Calculated properties

polar orthorhombic (Pca21) HfO2 with Y on 6.25% of the cation sites and compensating vacancies on 1.56% of the O sites, (111) film at +2% biaxial strain, one quasi-random Hf30Y2O63 cell | GGA-PBEsol (remark: not checked against measurements) | a-axis lattice parameter: 5.282 Å | unit-cell edge b: 5.076 Å | unit-cell parameter c: 5.104 Å
wurtzite Al0.67Sc0.33N with Ca on 4.17% of the cation sites and O on 4.17% of the anion sites, stress-free, one quasi-random Al30Sc16Ca2N46O2 cell | r²SCAN (remark: not checked against measurements) | a-axis lattice parameter: 3.303 Å | unit-cell parameter c: 4.977 Å
Zr5Ir3 (P63/mcm) | r²SCAN | a-axis length: 8.037 Å | c-axis length: 5.526 Å
hexagonal NbAu₂ (P6/mmm, hexagonal) | r²SCAN (remark: the lattice has imaginary phonons at 295 K in one or more functionals) | a-axis length: 4.662 Å | c-axis length: 2.743 Å [observed: a = 4.63, c = 2.73 Å (diffraction)]
polar orthorhombic (Pca21) Hf0.5Zr0.5O2 with Al on 3.12% of the cation sites, Y on 3.12% of the cation sites and compensating vacancies on 1.56% of the O sites, stress-free, one quasi-random Hf15Zr15AlYO63 cell | r²SCAN (remark: not checked against measurements) | a-axis lattice parameter: 5.273 Å | unit-cell edge b: 5.060 Å | unit-cell parameter c: 5.095 Å
zinc blende Al0.75Sc0.25N with Zn on 2.08% of the cation sites and Si on 2.08% of the cation sites, stress-free, one quasi-random Al34Sc12SiZnN48 cell | DFT-LDA (remark: not checked against measurements) | a-axis lattice parameter: 4.457 Å
scandium-doped GaN, hexagonal BN-like polymorph with planarity enforced, 16.7% cation-site doping, -1% biaxial strain relative to the wurtzite phase's (0001) plane, one Ga₄₀Sc₈N₄₈ SQS cell | r²SCAN (remark: not checked against measurements) | a-axis lattice parameter: 3.209 Å | unit-cell parameter c: 5.141 Å
orthorhombic Re₃B (Cmcm, orthorhombic) | RPBE (remark: the lattice has imaginary phonons at 295 K in one or more functionals) | a-axis length: 2.9165 Å | unit-cell edge length b: 9.430 Å | c-axis length: 7.3648 Å [observed: a = 2.89, b = 9.313, c = 7.258 Å (diffraction, on the paper's own axes)]